Simulation summary

[HSE06] orthorhombic potassium cuprate(III) (No. 63), temperature: 300: lattice thermal conductivity along the c axis at room temperature (BTE, HSE06) = 14.83 W/m-K
[HSE06] zircon-type NbBO₄, temperature: 300: lattice thermal conductivity along the c axis at room temperature (BTE, HSE06) = 49.43 W/m-K
[HSE06] trigonal Mg₆Cd₂SeS₇ (No. 156), temperature: 300: lattice thermal conductivity along the c axis at room temperature (BTE, HSE06) = 2.76 W/m-K
[HSE06] monoclinic LaScP₂O₂N₄ (No. 15), temperature: 300: lattice thermal conductivity along the c axis at room temperature (BTE, HSE06) = 12.66 W/m-K
[HSE06] cubic ordered BeSe₀.₇₅S₀.₂₅ (No. 215), temperature: 300: lattice thermal conductivity along the c axis at room temperature (BTE, HSE06) = 70.01 W/m-K
[HSE06] orthorhombic LaOS (No. 64), temperature: 300: lattice thermal conductivity along the c axis at room temperature (BTE, HSE06) = 6.79 W/m-K
[HSE06] monoclinic Pt₂SnO₆ (No. 12), temperature: 300: lattice thermal conductivity along the c axis at room temperature (BTE, HSE06) = 26.67 W/m-K
[HSE06] cubic Mg₆NiO₈ (No. 225), temperature: 300: lattice thermal conductivity along the c axis at room temperature (BTE, HSE06) = 18.55 W/m-K, relative increase in HSE06 κ_ph at room temperature with all elements monoisotopic = 3.7 %
[HSE06] monoclinic BaSr₂HgHf₂Zr₂O₁₂ (No. 5), temperature: 300: lattice thermal conductivity along the c axis at room temperature (BTE, HSE06) = 1.52 W/m-K
[HSE06] beta-B2O3 (Cmc21), temperature: 300: lattice thermal conductivity along the c axis at room temperature (BTE, HSE06) = 125.34 W/m-K; vs lab value: B2O3 (amorphous): thermal conductivity 0.58 W/(m K) (300 K)
[HSE06] Mg2Zr2(TeO6)(BO3)2 (C2), temperature: 300: lattice thermal conductivity along the c axis at room temperature (BTE, HSE06) = 6.97 W/m-K
[HSE06] tetragonal YPaO₄ (No. 123), temperature: 300: lattice thermal conductivity along the c axis at room temperature (BTE, HSE06) = 9.31 W/m-K
[HSE06] monoclinic FrNb₃O₈ (No. 11), temperature: 300: lattice thermal conductivity along the c axis at room temperature (BTE, HSE06) = 1.20 W/m-K
[HSE06] stishovite (SiO2) (P42/mnm), temperature: 300: lattice thermal conductivity along the c axis at room temperature (BTE, HSE06) = 125.75 W/m-K; vs lab value: thermal conductivity 80 W/(m K) (single crystal, 295 K, time-domain thermoreflectance)
[HSE06] rhombohedral KGa₅SnP₆ (No. 160), temperature: 300: lattice thermal conductivity along the c axis at room temperature (BTE, HSE06) = 2.82 W/m-K
[HSE06] rhombohedral KYHf₂N₄ (No. 166), temperature: 300: lattice thermal conductivity along the c axis at room temperature (BTE, HSE06) = 4.26 W/m-K